Calculated properties

Task: estimate the r²SCAN+rVV10 result for rhombohedral Sn6Au5Ni (space group R-3).
Answer: cell volume per atom 21.5 Å^3/atom

Task: estimate the DFT (PBEsol) result for orthorhombic Sn2Cs2Cl5I (space group Amm2).
Answer: cell volume per atom 35.8 Å^3/atom

Task: estimate the rVV10 result for trigonal AlGa7S8 (space group P3m1) ([11-20] axis strained uniaxially by -0.5%).
Answer: cell volume per atom 22.3 Å^3/atom

Task: estimate the r2SCAN meta-GGA result for monoclinic ScYSrTe4 (space group P2/m).
Answer: cell volume per atom 36.1 Å^3/atom

Task: estimate the AM05 result for Pd5Sn (space group C2/m).
Answer: cell volume per atom 15.2 Å^3/atom

Task: estimate the PET-OMAD-S (machine-learned potential) result for tetragonal W2LaSi2C (space group P4/mmm).
Answer: cell volume per atom 16.1 Å^3/atom

Q: What does rVV10 give for TiTaNb2 (space group F-43m)?
A: The cell volume per atom is 18.2 Å^3/atom.

Task: estimate the DFT (PBEsol) result for trigonal Zn2MgS2Se (space group P3m1).
Answer: cell volume per atom 21.4 Å^3/atom

Task: estimate the HSE06 hybrid DFT result for trigonal Zn5MgO6 (space group P-3m1) (pressure: 12 GPa).
Answer: cell volume per atom 9.1 Å^3/atom

Q: What does r2SCAN meta-GGA give for Zn2Hg4Se5Te (space group P3m1) (+1% biaxial strain in the (10-10) plane)?
A: The cell volume per atom is 28.4 Å^3/atom.

Task: estimate the BEEF-vdW result for tetragonal AgZr2Lu2 (space group I4/mmm).
Answer: cell volume per atom 24.2 Å^3/atom

In the lab, GaN (P63mc) at ambient pressure shows a volume of 11.52 Å³/atom (diffraction).
Task: estimate the GFN1-xTB (tight binding) result for rhombohedral GaN (space group R3m) (pressure: 2.5 GPa).
Answer: cell volume per atom 12.6 Å^3/atom

Task: estimate the DFT (PBEsol) result for monoclinic Tl3TeBr (space group C2/m) ((100) in-plane biaxial strain of +3%).
Answer: cell volume per atom 35.0 Å^3/atom

Q: What does HSE06 hybrid DFT give for monoclinic Ag3ScAs2O8 (space group C2/m) (pressure: 2 GPa)?
A: The cell volume per atom is 13.3 Å^3/atom.

In the lab, unstrained SrGa4O7 (C2/c) shows a volume of 14.11 Å³/atom (diffraction).
Q: What does r²SCAN+D4 give for SrGa4O7 (space group C2/c) (-0.8% uniaxial strain along [001])?
A: The cell volume per atom is 14.0 Å^3/atom.

Q: What does HSE06 hybrid DFT give for monoclinic GaIn3N2As2 (space group Cm) ((010) in-plane biaxial strain of -0.5%)?
A: The cell volume per atom is 19.6 Å^3/atom.

Task: estimate the HSE06 hybrid DFT result for tetragonal AlAu2In (space group P4/mmm).
Answer: cell volume per atom 18.7 Å^3/atom

Q: What does rigid-ion Morse (force field) give for monoclinic CaGe4O9 (space group C2) ((010) in-plane biaxial strain of +1%)?
A: The cell volume per atom is 12.9 Å^3/atom.

Q: What does r2SCAN meta-GGA give for monoclinic IrN2 (space group P21/c) ([100] axis strained uniaxially by -1.5%)?
A: The cell volume per atom is 9.1 Å^3/atom.

Q: What does HSE12s give for Sn2Si3 (space group Cm)?
A: The cell volume per atom is 25.2 Å^3/atom.

Q: What does r²SCAN+SOC give for tetragonal CuTiGeSi (space group P4/nmm)?
A: The cell volume per atom is 14.3 Å^3/atom.

In the lab, unstrained TaLaO4 (Cmc21) shows a volume of 13.70 Å³/atom (diffraction).
Q: What does r2SCAN meta-GGA give for orthorhombic TaLaO4 ((010) in-plane biaxial strain of -1.2%)?
A: The cell volume per atom is 13.5 Å^3/atom.

Task: estimate the PET-OMAD-S (machine-learned potential) result for rhombohedral AlGaN2 (space group R-3m) (pressure: 9 GPa).
Answer: cell volume per atom 8.6 Å^3/atom

Q: What does r2SCAN meta-GGA give for rhombohedral BiSr2SbO6 (space group R-3) (pressure: 4 GPa)?
A: The cell volume per atom is 14.4 Å^3/atom.